Calculated properties

tin thiohypodiphosphate in P-1, No. 2 by r²SCAN+rVV10 → crystallographic density Dx 3.28 g/cm³, cohesive energy of the solid 3.66 eV/atom; vs measured: Sn2P2S6 (Pc): density 3.56 g/cm³
KZrF5 in I-4m2, No. 119 by DFT (r2SCAN) → magnetic moment 0.0 μB/atom
VTcB2 in Imma, No. 74 by DFT (r2SCAN) → mean atomic volume 9 Å^3/atom
KPtTe2 in C2/m, No. 12 by DFT (PBE) → crystallographic density Dx 6.39 g/cm³, decomposition energy (negative if stable) 48 meV per atom, cohesive energy of the solid 3.42 eV/atom
K2BaBr6 in P4/mmm, No. 123 by DFT (r2SCAN) → crystallographic density Dx 3.72 g/cm³, decomposition energy (negative if stable) 93 meV per atom, cohesive energy of the solid 2.96 eV/atom
NaLi(BF4)2 in Amm2, No. 38 by r²SCAN0 → magnetic moment 0.0 μB/atom
BaTcSi in P4/nmm, No. 129 by optB86b-vdW → heat of formation -0.3 eV/atom
KMo2F7 in C2, No. 5 by DFT (r2SCAN) → highest magnetic moment on any atom 1.18 μB, μ0M 0.00 T, energy advantage of parallel spin alignment over the best alternative arrangement -163 meV per magnetic atom
LiSrBi in Pnma, No. 62 by hybrid DFT (HSE06) → calculated lowest direct bandgap 1.08 eV
antiperovskite Nd3PbN in Pm-3m by DFT (PBE) → crystallographic density Dx 8.47 g/cm³, decomposition energy (negative if stable) -35 meV per atom, DOS(EF) 0.59 per eV per atom
PaPtGa in P-62m, No. 189 by DFT (r2SCAN) (remark: the magnetic order is undecided) → highest magnetic moment on any atom 0.67 μB, μ0M 0.17 T, spin polarization ratio at the Fermi energy (absolute value) 47 %
La6AsTe2 in P-62m by DFT (PBE) → mean atomic volume 32 Å^3/atom
KNaCoFe2O5 in P21, No. 4 by DFT (r2SCAN) → magnetic moment 0.0 μB/atom
bismuth tellurochloride in P63mc, No. 186 by DD-RSH-CAM with spin-orbit coupling → calculated energy band gap 1.0 eV; vs measured: band gap 0.7 eV (polar hexagonal layered, optical spectroscopy)
manganese dioxide in Pbcn, No. 60 by r²SCAN+U → highest magnetic moment on any atom 2.51 μB, μ0M 0.00 T, energy advantage of parallel spin alignment over the best alternative arrangement -12.7 meV per magnetic atom; vs measured: MnO2 (P42/mnm): ordered moment 2.34 μB (for Mn)
LaBeAl3 in I4mm, No. 107 by DFT (r2SCAN) → magnetic moment 0.0 μB/atom